Simulation summary

compound  symmetry  system  method  remark  result  measured
Lu<sub>2</sub>CoAl<sub>4</sub>Si<sub>2</sub>  I4/mmm  -  r²SCAN  -  net moment 0.00 μB per atom  -
Sr<sub>2</sub>Cu<sub>6</sub>P<sub>5</sub>  I4/mmm  -  r²SCAN  -  volume 15.8 Å³ per atom  volume 16.06 Å³/atom (293 K, diffraction)
W<sub>3</sub>Mo  Fm-3m  cadmium dissolved at low concentration  r²SCAN  -  heat of solution of Cd 2.11 eV; heat of solution of Cd at saturation 2.11 eV; change of volume by one atom of Cd 2.6 Å³  -
pyrochlore Y<sub>2</sub>Mn<sub>2</sub>O<sub>7</sub>  -  -  r²SCAN+U  -  shear modulus 121 GPa; Young's modulus 303 GPa  -
U<sub>2</sub>Mo  Fmmm  -  r²SCAN  -  energy of formation 0.09 eV per atom  -
Zr6Co2N  C2/m  -  r²SCAN  the magnetic order is undecided  largest atomic moment 0.95 μB; magnetisation 0.11 T; size of the spin polarisation at Fermi level 0.00 %; lead of parallel spins over the best other order 1 meV per magnetic atom  -
Mg2NbN3  C2/c  -  r²SCAN+rVV10  -  energy of formation -1.28 eV per atom  -
Mg<sub>4</sub>O(AsO<sub>4</sub>)<sub>2</sub>  P2<sub>1</sub>/c  -  r²SCAN  -  energy of formation -2.31 eV per atom  -
La<sub>2</sub>Ni  Pnma  (0 1 0) surface, spin-paired calculation  PBEsol  -  work function 2.74 eV  -
V<sub>2</sub>Ga<sub>5</sub>  P4/mbm  -  r²SCAN+rVV10  -  volume 15.3 Å³ per atom  volume 15.47 Å³/atom (diffraction)
CaSmGa  P63/mmc  -  r²SCAN  4f moments left out  net moment 0.00 μB per atom  -
barium magnesium fluoride (BaMgF<sub>4</sub>)  Cmcm  -  HSE06  -  theoretical band gap 9.54 eV  BaMgF4 (Cmc21): optical gap 9.5 eV (absorption onset from transmission and excitation spectra)
2Ha-tantalum diselenide  -  -  optB86b-vdW  -  density 8.43 g/cm³; energy above competing phases 5 meV/atom; states at Fermi level 0.93 per eV per atom  density 8.66 g/cm³ (2H)
La<sub>16</sub>TiCu<sub>15</sub>Sb<sub>32</sub>  I-42m  -  r²SCAN+rVV10  -  energy of formation -0.85 eV per atom  -
Hf<sub>3</sub>Tc<sub>2</sub>Pd  P4/mmm  -  PBEsol  -  surface energy of the lowest termination of the easiest face 1.80 J/m²; work function of the lowest termination of the easiest face 3.42 eV  -
Hf<sub>2</sub>Se<sub>3</sub>  Cc  -  r²SCAN  -  energy of formation -1.45 eV per atom  -
Hf3MnFe8  P3m1  -  r²SCAN  -  largest atomic moment 3.63 μB; magnetisation 1.32 T; size of the spin polarisation at Fermi level 18 %; lead of parallel spins over the best other order 65 meV per magnetic atom  -
ScRhSi2  Pnma  -  r²SCAN  -  volume 15.1 Å³ per atom  volume 15.06 Å³/atom (diffraction)
BaLaMgRuO6  I-4  neutral La vacancy, La-rich  r²SCAN  -  defect formation energy 10.99 eV  -
WAl  P4/nmm  (001) surface  RPBE  -  adsorption energy of H by RPBE 0.134 eV  -
Ti<sub>4</sub>In<sub>2</sub>ON  P-3m1  (10-11) surface  RPBE  on (10−11), with the saddle 0.20 eV below the gas  barrier to splitting gaseous H2O in RPBE 0.00 eV  -
Ge<sub>2</sub>SbTe<sub>4</sub>  C2/m  S<sub>i</sub> defect  r²SCAN+rVV10  with the framework broken  binding energy of one added S atom -0.28 eV  -
CrB-type PrNi  -  -  r²SCAN  4f moments left out  net moment 0.00 μB per atom  saturation moment per atom 1.13 μB (bulk magnetization)
TlIn<sub>3</sub>Al<sub>8</sub>P<sub>12</sub>  P1  -  r²SCAN  -  density 3.55 g/cm³; energy above competing phases 22 meV/atom; cohesive energy 3.86 eV/atom  -
Fe2P-type Pd<sub>2</sub>Ge  -  -  PBEsol  -  volume 14.7 Å³ per atom  -
ScIn(BO<sub>3</sub>)<sub>2</sub>  R-3  -  derived from HSE06, and from the study of self-trapping (r²SCAN, with the carrier's self-interaction removed), with any spin-orbit correction  -  theoretical band gap, with any spin-orbit shift, less the depth of the self-trapped hole's level 4.26 eV  -
BiInO3  Pna21  -  r²SCAN+rVV10  -  shear modulus 50 GPa; Young's modulus 131 GPa  -
TiMnFe4  F-43m  (100) surface  r²SCAN  -  surface energy 2.37 J/m²  -
SrCaZn  P4/nmm  -  r²SCAN  -  mean energy of a set of vacancies 1.08 eV  -
MnSc2Se4  Fd-3m  (111) surface  r²SCAN  -  surface energy 0.68 J/m²  -
layered hexagonal MgMoN<sub>2</sub>  -  -  r²SCANh  -  theoretical least direct gap 2.35 eV; theoretical band gap with spin-orbit coupling 1.28 eV; density 6.44 g/cm³; energy above competing phases -228 meV/atom  -
Lu<sub>3</sub>BC<sub>3</sub>  Cmcm  (1 0 0) surface  r²SCAN  -  surface energy 1.25 J/m²  -